| Compound | Symmetry | System | Theory | Remark | Calculated electronic band gap [eV] | expt. |
|---|---|---|---|---|---|---|
| B2AsP | P3m1 | periodic 4/4 multilayer | LDA | - | 0.68 | - |
| CuTi2ZrO | I4/mcm | - | PBEsol | - | 0.00 | - |
| TlSb2O4Br | P4/mmm | - | HSE06 | - | 1.62 | - |
| rock-salt ZrN | Fm-3m | +2.25% shear strain between [001] and [110] | HSE06 | - | 0.00 | unstrained ZrN (NaCl type, Fm-3m): band gap = 0 eV (a metal, no gap) |
| Cu2BaGeS4 | P3121 | external pressure of 3 GPa | HSE06 | - | 2.50 | Cu2BaGeS4 (P3121) at ambient pressure: band gap = 2.47 eV (powder) |
| GeSn2SiO8 | Cmm2 | - | LDA | - | 1.49 | - |
| Zn2LiRu | Fm-3m | - | WC | - | 0.00 | - |
| TaLaSi | P4/nmm | - | HSE06 | - | 0.00 | - |
| Bi2Pt2LaBa | P-3m1 | - | revTPSS | - | 0.00 | - |
| Ba4LiB3N6 | Im-3m | - | SCAN | - | 2.55 | - |
| GeInSbSe | P3m1 | at the lattice parameters of GeGaSbSe | rev-vdW-DF2 | - | 0.00 | - |
| Li4Cs2BrCl5 | I-42m | - | LDA | - | 5.24 | - |
| ZrZnF6 | R-3 | uniaxially strained by +1.6% along [0001], zero transverse strain | HSE06 | - | 8.79 | - |
| AuK5O2Se | P4/mmm | at the lattice parameters of K5AuO2Te | MVS | - | 1.81 | - |
| TiW | Amm2 | - | LDA | - | 0.00 | - |
| Cd3S2Se | Cmc21 | - | HSEsol | - | 1.84 | - |
| Cu2GaAlSe4 | I-4 | +5.4% shear strain between [110] and [001] | HSE06 | - | 1.69 | unstrained CuAl0.5Ga0.5Se2 (alloy): band gap = 2.21 eV (single crystal, 10 K, from A exciton series, wavelength-modulated reflectivity) |
| AlBPSb | P3m1 | +2% biaxial strain in the (0001) plane, other dimensions held | SCAN0 | - | 2.11 | - |
| Sn2As2Te5 | P-3m1 | +2% biaxial strain in the (0001) plane | revPBE0 | doubtful | 0.74 | - |
| In2Ba3As3P | C2 | external pressure of 4 GPa | HISS | - | 1.77 | - |
| Pd5Ti3 | P4/mmm | biaxially strained by -1.5% in the (001) plane | r2SCAN | - | 0.00 | - |
| ordered SrS0.2Se0.8 | I4/mmm | external pressure of 4 GPa | WC | - | 1.96 | - |
| BaLaPd2As2 | P-3m1 | - | HSE06 | - | 0.00 | - |
| ordered Zn0.25Cd0.75S | P-43m | - | DD-r2SCANH | - | 2.83 | - |
| LiAgSe | F-43m | - | AM05 | - | 0.23 | - |
| Pb2Nb2O7 | C2/m | - | optPBE-vdW | doubtful: it relaxed to a cell whose proportions differ from the given one's by over 8% | 2.81 | - |
| La3YSc4Sb4 | I4mm | +1.8% shear strain between [001] and [100] | r2SCAN | - | 0.00 | - |
| TiVGe | I4/mmm | - | HSE12s | - | 0.00 | - |
| Ag2AcBSeS3 | P1 | - | PBEsol | - | 0.33 | - |
| Ni5Re | Cmmm | - | HSE06 | - | 0.00 | - |
| BiSeBr | P21/m | on the lattice of BiTeBr | HSE06+D3 | - | 1.94 | unstrained BiSeBr (Pnma): optical gap = 1.5 eV (light polarised E parallel to c) |
| TaNbCN | Pmm2 | - | HSE12 | - | 0.00 | - |